crystal & symmetry & system & functional & volume per atom [A^3/atom] & measured \\
\hline
antiperovskite Ba$_3$SnO & - & +1.5% biaxial strain in the (001) plane & DFT (PBEsol) & 32 & unstrained Ba3SnO (Pm-3m): volume = 32.34 Å³/atom (diffraction) \\
rhombohedral C$_4$Si & R3m & +2.4% uniaxial strain along [0001] & DFT (r2SCAN) & 8 & - \\